Computed values

Q: What does PBEsol give for W6Mo (Fmmm) (+2% biaxial strain in the (010) plane)?
A: The a is 3.213 Å, the b-axis lattice constant is 4.384 Å, the c-axis lattice parameter is 31.86 Å, the ρ_calc is 17.75 g/cm³, the avg. NN distance r_NN is 2.718 Å and the shortest center-to-vertex distance in the W coordination polyhedron is 2.718 Å.

Q: What does r2SCAN give for NbFeO4 (F222, no. 22)?
A: The magnetic moment is 0.00 μB per atom.

Q: What does PBE give for AlIn6Sb7 (Cm, no. 8) (on the lattice of Ga6AlSb7)?
A: The hole effective mass (harmonic mean over directions) is 0.095 m0.

Q: What does LDA give for InSbSeTe2 (R3m, no. 160)?
A: The modulus of rigidity (Hill average) is 17.45 GPa, the E_Hill is 46.30 GPa, the elastic tensor component C11 is 83.88 GPa, the elastic tensor component C12 is 35.38 GPa, the elastic tensor component C13 is 32.72 GPa and the elastic tensor component C33 is 48.38 GPa.

Task: estimate the PBEsol result for V2WCN2 (Pm) (on the lattice of Ta2WCN2).
Answer: density of states within about 0.2 eV of the Fermi energy 0.365 states/eV per atom

Task: estimate the LDA result for V2S5 (I4/mmm, no. 139).
Answer: density of states within about 0.2 eV of the Fermi energy 0.680 states/eV per atom

Q: What does PBEsol give for AlGaB2N4 (Amm2, no. 38) (+1% uniaxial strain along [100]) (remark: doubtful)?
A: The effective mass of electrons is 0.49 m0.

Q: What does PBEsol give for TaNbC2 (P-3m1)?
A: The cell volume per atom is 11.6 Å3/atom.

Task: estimate the HSE06 result for TiMg4SiO8 (P3m1, no. 156).
Answer: calculated E_g^dir 6.312 eV

Task: estimate the PBEsol result for Ga4Mn (Im-3m, no. 229) (-1.2% biaxial strain in the (001) plane).
Answer: largest on-site spin moment 0.980 Bohr magnetons and average in-plane stress (tensile positive) -2.531 GPa
Measurements on Ga4Mn (Im-3m) find an ordered moment of 0.8 μB (for Mn, at 1.5 K, by neutron powder diffraction, on a polycrystal).

Q: What does MACE-MPA-0 (machine-learned potential) give for Co5IrTa2 (Amm2, no. 38) (remark: without LO-TO splitting)?
A: The ω_max(Γ) is 248 cm⁻¹.

Task: estimate the LDA result for Fe2Sr3O5 (Immm, no. 71) (-0.5% biaxial strain in the (001) plane).
Answer: density of states within about 0.2 eV of the Fermi energy 0.479 states/eV per atom, DOS spin polarization near E_F -68.22 % and largest on-site spin moment 2.285 Bohr magnetons
In the lab, Fe2Sr3O5 (Immm) shows an ordered moment of 2.76 μB (for Fe, at 1.4 K, by neutron diffraction, on a powder).

Task: estimate the PBE result for Mg4SSe2Te (P3m1).
Answer: ΔE_f -1.18 eV atom⁻¹

Q: What does MACE-MPA-0 (machine-learned potential) give for ordered AlAs0.25P0.75 (P-43m, no. 215)?
A: The cell volume per atom is 21.3 Å3/atom.

Q: What does PBE give for GaN (+4.5% biaxial strain in the (0001) plane)?
A: The lattice strain Δd/d_0 of the (0001) planes is -1.924 %.

Task: estimate the PBEsol result for HgBaF2Cl2 (R-3m, no. 166).
Answer: cell volume per atom 25.0 Å3/atom